Computed values

Task: estimate the DFT (LDA) result for the Ge2N2O(110) surface (Cmc2_1, orthorhombic) (4.9 Å film) (remark: doubtful: it includes the strain energy of another functional's geometry).
Answer: specific surface energy 1.48 J m⁻²

Q: What does DFT (LDA) give for bcc tantalum?
A: The DOS within ~0.4 eV of EF is 1.231 states/eV per atom.

Q: What does AM05 give for Ge3C (P3m1) (remark: doubtful)?
A: The DOS within ~0.4 eV of EF is 0.161 states/eV per atom.

Task: estimate the DFT (PBEsol) result for Si substituting for As in LaRhAs (I41md) (10% Si).
Answer: DOS within ~0.4 eV of EF 0.592 states/eV per atom

Q: What does DFT (PBEsol) give for the (110) surface of TiSiO4 (Imm2) (4.9 Å film)?
A: The specific surface energy is 1.28 J m⁻².

Q: What does DFT (r2SCAN) give for wurtzite InSb (P63mc)?
A: The V/N is 35.2 Å³/atom.
Measurements on InSb (F-43m) find a volume of 33.98 Å³/atom (diffraction).

Q: What does MACE-MPA-0 (machine-learned potential) give for the delafossite AlAuO2(11-20) surface (R-3m, rhombohedral) (5.8 Å film)?
A: The specific surface energy is 1.07 J m⁻².

Q: What does r2SCAN+rVV10 give for the (11-20) facet of FePdSi4 (iron palladium silicide) (R-3m, rhombohedral) (7.5 Å film) (remark: doubtful: it includes the strain energy of another functional's geometry)?
A: The specific surface energy is 1.78 J m⁻².

Q: What does PBE+D3(BJ) give for WSeTe (P6_3mc, hexagonal)?
A: The lattice constant a is 3.387 angstrom, the unit-cell edge length c is 13.24 angstrom, the density is 9.858 g cm⁻³, the average nearest-neighbor distance is 2.603 angstrom and the average spacing between adjacent layers is 6.619 angstrom.

Task: estimate the hybrid DFT (HSE06) result for the Ge3SSeTe(11-20) surface (P3m1, trigonal) (7.9 Å film) (remark: doubtful: the cells may differ in a second way, such as a distortion that only some of them made, so their differences needn't come from the stated change).
Answer: theoretical bandgap 1.14 eV

Task: estimate the DFT (PBE) result for the (11-20) facet of LaBiS3 (lanthanum bismuth sulfide) (P3m1, trigonal) (6.9 Å film).
Answer: specific surface energy 0.23 J m⁻²

Q: What does DFT (PBE) give for Cl_O in In2CO (P3m1, trigonal) (1 in 9)?
A: The lattice constant a is 3.739 angstrom, the unit-cell edge length c is 5.847 angstrom, the average of the 4 shortest interatomic distances from the doping site is 2.723 angstrom and the relative change in mean atomic volume is 3.720 %.

Task: estimate the hybrid DFT (HSE06) result for GaLiSSe (Pmn2_1, orthorhombic).
Answer: theoretical maximum gap around the Fermi energy 1.717 eV and theoretical occupied-unoccupied gap 1.717 eV

Task: estimate the PBE+D3(BJ) result for a 2D sheet of indium monotelluride (InTe) (P6_3/mmc, hexagonal) (3 layers).
Answer: EA 4.20 eV

Task: estimate the rev-vdW-DF2 result for a (010) film of PbGeO4 (about 10 Å thick ({110} on the underlying tetragonal axes), with S for the outermost O).
Answer: work function φ 6.06 eV

Task: estimate the WC result for the (11-20) facet of Mn2BiAs (manganese bismuth arsenide) (P-6m2, hexagonal) (7.6 Å film).
Answer: DOS within ~0.2 eV of EF 0.551 states/eV per atom, spin polarization near EF -4.46 % and largest atomic spin magnetic moment 3.406 μB